DFT results

AgTe₅ (Cmcm)
functional: r2SCAN+D4
bulk modulus: 50 GPa

ScWSi (Pnma)
functional: r2SCAN
density ρ: 8.44 g/cm^3
E_compound − E_competing phases: 4 meV atom⁻¹
atomisation energy per atom: 6.13 eV per atom
density of states at the Fermi level: 0.41 per eV per atom

Ti₈Hg₄CN₃ (P3̄m1)
functional: r2SCAN
formation energy from the elements: -1.03 eV per atom

ZnAlAsSe (R3m)
functional: HSE06 with spin-orbit coupling where it matters, at 300 K
hole density-of-states effective mass (HSE06): 0.53 m₀

AgZn2O(BO3) (P21/c)
functional: HSE06
computed direct band gap: 2.60 eV
computed SOC-corrected band gap: 2.14 eV
density ρ: 4.84 g/cm^3
E_compound − E_competing phases: 50 meV atom⁻¹

CaCrO₄·H₂O (Pbca)
functional: r2SCAN
formation energy from the elements: -2.03 eV per atom

Ba2MoO4 (I4/mmm)
functional: r2SCAN+rVV10
net magnetization: 0.00 μ_B/atom

LaNiAsH(102) surface (P4/nmm), no spin
functional: r2SCAN
WF: 3.44 eV

AgGaP2Se6 (Pbca)
functional: r2SCAN+rVV10
computed E_gap: 1.89 eV
observed: band gap = 2.6 eV (α, orthorhombic)

Hg₁₁Cd₁₂CrO₂₄ (Cm)
functional: r2SCAN
computed E_gap: 0.00 eV

Li4TaNb3O12 (R3)
functional: r2SCAN+rVV10
computed E_gap: 4.00 eV
observed: LiNb0.75Ta0.25O3 (alloy, R3c): band gap = 4.1 eV (diffuse reflectance)

PtTe (R3̄m), scheme: MBD-FI, parts: layers
functional: HSE06+TS (on r2SCAN+D4's structures)
E_exf (HSE06+TS): 52.1 meV Å⁻²

Tc2Al (I4/mmm)
functional: derived from r2SCAN, and from the RPA on the lowest face (on RPBE's orbitals, with r2SCAN's relaxation)
Gb/γ_s with b the interatomic spacing and γ_s from the RPA: 11.4

HgTeO3 (P-1)
functional: HSE06
computed E_gap: 3.56 eV

Hg2CdTe2S (Cmc21), interstitial Ag
functional: r2SCAN+rVV10
relaxation volume Ω_rel of an interstitial silver atom: 15.4 Å^3
Δμ_tot of the cell upon incorporation of a single Ag atom: 0.00 μB

CdAl3Sb3Te (R3m), neutral Cd vacancy, Cd-rich
functional: r2SCAN+rVV10
ΔE_f: 1.93 eV